Calculated properties

crystal; space group; system; lab value; method; remark; result
MgH2MoO5; P-1; +2% uniaxial strain along [001]; -; DFT (PBE); -; "longest Mg–neighbour distance in the first coordination sphere 2.245 Å; mean transverse normal strain -0.368 %"
Ag2PbP2O7; P-1; -1% uniaxial strain along [100]; unstrained Ag2PbP2O7 (P-1): volume 14.17 Å³/atom (diffraction); DFT (PBEsol); -; volume per atom 13.6 Å³/atom
C; -; atomically thin sheet, in-plane uniaxial ε = +1%, ⊥ shortest lattice translation; -; DFT (PBE); -; lowest ω_opt(Γ) (< 0 if imaginary) 874.7 cm⁻¹
tetragonal In₂AlP₂Sb; I-4m2; ε_biax = +1.5% in the (001) plane; -; DFT-LDA; -; volume per atom 26.2 Å³/atom
spinel Mg₂VO₄; -; opposite spins on successive (001) layers; -; DFT-LDA; -; calculated electronic band gap 0.00 eV
tetragonal gallium aluminum phosphide (GaAlP₂); P-4m2; -; -; r2SCAN+rVV10; -; volume per atom 20.3 Å³/atom
monoclinic zirconium titanium nitride (Zr₃Ti₂N₅); C2/m; ε_biax = -1.5% in the (100) plane; -; DFT (PBE); -; calculated electronic band gap 0.00 eV
orthorhombic tantalum oxide (Ta₂O₅); Pmmn; -; Ta2O5 (phase not stated): formation enthalpy -2050 kJ/mol, or -3.035 eV/atom (298 K); DFT (PBEsol); doubtful: it includes the strain energy of another functional's geometry; E_f -2.84 eV/atom
hexagonal tantalum niobium nitride (Ta₂NbN₃); P-62c; -; -; r2SCAN meta-GGA; -; DOS within ~0.4 eV of EF 0.099 states/eV per atom
cubic strontium indium vanadium oxide (Sr₂InVO₆); Fm-3m; +1.5% shear, axes [110] and [001]; -; DFT (PBEsol); -; "harmonic average of the effective mass of holes over crystal directions 1.171 m₀; E_strain 0.577 meV per atom; shear stress component 0.971 GPa"
Na3P; Fm-3m; on the lattice of Na3As; -; DFT (PBE); -; lowest ω_opt(Γ) (< 0 if imaginary) 78.23 cm⁻¹
hexagonal niobium phosphide (NbP); P-6m2; -; -; r2SCAN meta-GGA; -; volume per atom 16.0 Å³/atom